Simulation summary

* AgAl (P-6m2), +1% biaxial strain in the (0001) plane: DFT (PBEsol) a 2.947 Å, lattice parameter c 4.346 Å, density 6.849 g cm⁻³, average nearest-neighbour interatomic distance 2.760 Å, minimum distance from Al to its nearest neighbors 2.760 Å, first-shell Al bond distance (max.) 2.947 Å
* ferroelectric orthorhombic ZrO$_2$, (001) biaxial strain, ε = -0.5%: DFT (PBEsol) a 5.232 Å, b-axis lattice constant 5.029 Å, lattice parameter c 5.091 Å, density 6.111 g cm⁻³, average nearest-neighbour interatomic distance 2.064 Å, minimum distance from Zr to its nearest neighbors 2.033 Å; vs experiment: ZrO2 (Pca21): a = 5.26, b = 5.068, c = 5.077 Å (diffraction, on the paper's own axes); unstrained ZrO2 (baddeleyite, P21/c): density 5.85 g/cm³
* AgCd2FeTe4 (Cm), +1% biaxial strain in the (001) plane: DFT (PBE) a 15.21 Å, b-axis lattice constant 4.562 Å, lattice parameter c 7.772 Å, density 5.623 g cm⁻³, average nearest-neighbour interatomic distance 2.709 Å, minimum distance from Te to its nearest neighbors 2.574 Å
* TiMo (Cmmm): DFT (PBEsol) a 3.133 Å, b-axis lattice constant 4.625 Å, lattice parameter c 4.246 Å, density 7.763 g cm⁻³, average nearest-neighbour interatomic distance 2.639 Å, minimum distance from Ti to its nearest neighbors 2.639 Å